First-principles data

compound  space group  case  method  remark  result  observed
MnFe₂ZnN (manganese iron zinc nitride)  P4/mmm, #123  (110) plane strained biaxially by +2%  PBEsol  -  density of states within about 0.2 eV of the Fermi energy 0.831 states/eV per atom; DOS spin polarization near EF -13.39 %; largest on-site spin moment 1.490 Bohr magnetons; strain-induced change in total energy 10.08 meV/atom; mean biaxial stress (tension positive) 7.947 GPa  -
TiSnS₂Te₂  C2, #5  -  TM  doubtful  average electron effective mass 1.25 m_e  -
Cd-Rh-Al compound CdRh₂Al  Fm-3m, #225  -  PBEsol+DMFT  -  largest lasting magnetic moment of any d shell in the paramagnetic regime 0.041 Bohr magnetons; largest instantaneous d-shell moment m_inst 1.108 Bohr magnetons; mass enhancement factor 1.136  -
La-Ni-Ga compound LaNiGa₃  I4mm, #107  -  LDA (VWN)  -  density of states within about 0.2 eV of the Fermi energy 0.502 states/eV per atom  -
Ba₂ZrFeO₆ (barium zirconium iron oxide)  Fm-3m, #225  -  PBEsol  doubtful  V/N 12.7 Å³/atom  -
cubic tantalum monocarbide  -  -  rev-vdW-DF2  -  V/N 11.0 Å³/atom  volume = 11.04 Å³/atom (diffraction)
VF5  P4/n  at 1.5 GPa  GW (G0W0@PBEsol)  -  calculated minimum direct energy gap 7.411 eV  -
Li₃AgGe₂O₆  P2₁, #4  -  SevenNet-0 (machine-learned potential)  -  formation enthalpy -1.66 eV per atom  -
Mg2Si2As3P  C2  -  SCAN+rVV10  doubtful: it includes the strain energy of another functional's geometry  excess enthalpy over a mechanical mixture of I-42d MgSiP₂ and I-42d MgSiAs₂ 2.346 meV/atom  -
Sc-Pt-Ag compound Sc₄PtAg₃  P4/mmm, #123  -  PET-OMat-S (machine-learned potential)  without LO-TO splitting  maximum zone-center phonon frequency (no LO-TO splitting) 234 cm-1  -
LaAlSb₂S₆  R3m, #160  -  SCAN  -  average electron effective mass 0.38 m_e  -
Cu2CdGeS4  I-42m  -  r2SCAN  without LO-TO splitting  maximum zone-center phonon frequency (no LO-TO splitting) 374 cm-1  Cu2CdGeS4 (Pmn21): highest zone-centre phonon = 388 cm⁻¹ (powder, 295 K, micro-Raman)
Al-Cu compound Al₃Cu₂  I4/mmm, #139  under 4 GPa pressure  HSE06  -  lowest zone-center optical phonon frequency (negative if imaginary) 107.1 cm-1  -
SnSi7  R3m  -2% biaxial strain in the (0001) plane  r2SCAN  -  V/N 21.1 Å³/atom  -
rhombohedral potassium niobium oxide  -  uniaxial [1-100] strain of +0.5%  AM05  doubtful: the cells may differ in a second way, such as a distortion that only some of them made, so their differences needn't come from the stated change  V/N 13.0 Å³/atom  unstrained KNbO3 (P4mm): volume = 12.98 Å³/atom (diffraction)
BaPtSeO₆  P312, #149  lattice fixed to that of BaPtTeO₆  r2SCAN  -  ε(0) 11.6  -
TiTa₃N₄ (titanium tantalum nitride)  P-6m2, #187  lattice fixed to that of TiMo₃N₄  PBEsol  -  mean nearest-neighbour (NN) spacing 2.136 Å; Ta-site bond length averaged over the 6 nearest neighbours 2.169 Å  -
Rh₂CuGe (rhodium copper germanide)  Fm-3m, #225  -  r2SCAN  -  formation enthalpy -0.40 eV per atom  -
Co-Ni-Cu compound CoNiCu  I4mm, #107  -  HSE06  without LO-TO splitting  maximum zone-center phonon frequency (no LO-TO splitting) 252 cm-1  -
W-Ir-Cu compound W₂IrCu  I4/mmm, #139  -  PBEsol  doubtful  ρ(300 K) 72.7 uOhm cm  -
Ti2CoIr3  R-3m  -  MS-PBEl  -  density of states within about 0.2 eV of the Fermi energy 1.244 states/eV per atom  -
La₂Pd₂PBiO₂  P4mm, #99  -  AM05  -  density of states within about 0.2 eV of the Fermi energy 0.483 states/eV per atom  -
ScAlN₂ (scandium aluminum nitride)  C2/m, #12  -  r2SCAN  -  lowest zone-center optical phonon frequency (negative if imaginary) 183.2 cm-1  -
Cu₂As (copper arsenide)  P4/nmm, #129  -  r2SCAN  -  ρλ along the c-axis 13.35 10⁻¹⁶ Ω m²  -
Pd4Au  Immm  +1.5% biaxial strain in the (010) plane, other dimensions held  r2SCAN  -  mean nearest-neighbour (NN) spacing 2.795 Å; minimum distance from Pd to its nearest neighbors 2.786 Å; first-shell Pd bond distance (max.) 2.929 Å  -
AgCuAsO4  I-4  +1.5% shear strain between [100] and [001]  r2SCAN  -  lowest zone-center optical phonon frequency (negative if imaginary) 77.72 cm-1  -
BeSe₂ (beryllium selenide)  Pa-3, #205  -  N12  doubtful  ε(0) 23.3  -
AsSeBr  R3m, #160  -  PET-OMat-S+D3(BJ) (machine-learned potential)  -  C44 1.01 GPa; Poisson's ratio (Hill) 0.324  -
BeZnSe₂ (beryllium zinc selenide)  R3m, #160  uniaxial [0001] strain of +2%  r2SCAN  -  strain-induced change in total energy 3.142 meV/atom; uniaxial stress (tension positive) 2.604 GPa  -
molybdenum mononitride  Pnma, #62  -  r2SCAN  -  calculated energy gap 0.00 eV  MoN (P63mc): band gap = 0 eV (a metal, no gap)
BaLa  P-6m2  on the lattice of BaSr  r2SCAN  -  density of states within about 0.2 eV of the Fermi energy 2.401 states/eV per atom; mean Fermi speed 1.711 10⁵ m/s; direction-averaged Drude plasma frequency 1.958 eV; unscreened plasma energy in the basal plane 1.733 eV; orientationally averaged ρλ figure of merit 26.34 10⁻¹⁶ Ω m²; in-plane ρ0 × λ (⊥ c) 37.83 10⁻¹⁶ Ω m²  -
CuPt  P4/mmm  -  HSE06  -  V/N 13.6 Å³/atom  -